revPBE run on LiZn in Pm-3m finished: mean atomic volume = 14.6 Å³/atom; vs experiment: LiZn (Fd-3m): volume = 15.14 Å³/atom (diffraction)
DFT (PBEsol) run on tetragonal Co₂HfSi₂ in I4/mmm, [001] axis strained uniaxially by +2.4% finished: average transverse strain = -0.652 %
revTPSS run on trigonal TaW₃S₇Se in P3m1 finished: DOS within ~0.4 eV of EF = 0.194 states/eV per atom
DFT (PBE) run on cubic Na₂S, (001) plane strained biaxially by +0.8% finished: crystallographic density Dx = 1.815 g cm⁻³, average nearest-neighbor distance = 2.852 Å, d_min(Na–first shell) = 2.852 Å, maximum first-shell Na–neighbour separation r_max = 2.852 Å, strain perpendicular to the (001) plane = -0.453 %; vs experiment: unstrained Na2S (Fm-3m): density = 1.86 g/cm³ (298 K)
PET-MAD-S 1.6 (machine-learned potential) run on orthorhombic Hf₈CN₃ in C222, under an applied pressure of 4 GPa finished: mean atomic volume = 15.3 Å³/atom
DFT-LDA run on InGaPSb in Pmm2 finished: incompressibility = 62 GPa
GFN1-xTB (tight binding) run on monoclinic Ti₄NbN₅ in C2/m finished: mean atomic volume = 8.6 Å³/atom
PW91 run on gamma-Nb₄N₃, (110) plane strained biaxially by -1.5% finished: DOS within ~0.2 eV of EF = 0.406 states/eV per atom
PET-MAD-S 1.6 (machine-learned potential) run on trigonal ordered Ge₀.₅Si₄.₅C in P3m1, (0001) plane strained biaxially by +0.75% finished: mean atomic volume = 17.3 Å³/atom
DFT (PBE) run on CsCl-type NbRu finished: formation energy from the elements = -0.16 eV per atom
DFT (PBE) run on monoclinic LaLuF₆ in P2/m, [010] axis strained uniaxially by +1.6% finished: unit-cell parameter a = 4.482 Å, cell length b = 4.115 Å, cell length c = 6.969 Å, crystallographic density Dx = 5.529 g cm⁻³, average nearest-neighbor distance = 2.270 Å, d_min(La–first shell) = 2.241 Å
PET-OMat-S (machine-learned potential) run on Li2PbIn in Fm-3m finished: formation energy from the elements = -0.27 eV per atom
DFT-LDA run on orthorhombic WSnS₄ in Pmn2₁ finished: DOS within ~0.4 eV of EF = 0.334 states/eV per atom
SevenNet-l3i5+D3(BJ) (machine-learned potential) run on tetragonal Pb₂AlTaO₆ in P4/mmm finished: incompressibility = 179 GPa
DFT (PBE) run on FeNiO2 in R-3m (remark: doubtful) finished: net magnetization = 1.05 μB per atom
PET-OMat-S (machine-learned potential) run on monoclinic ordered Zr₀.₅Ti₀.₅Ge₀.₅Si₁.₅ in C2, (001) plane strained biaxially by -2% finished: mean atomic volume = 15.5 Å³/atom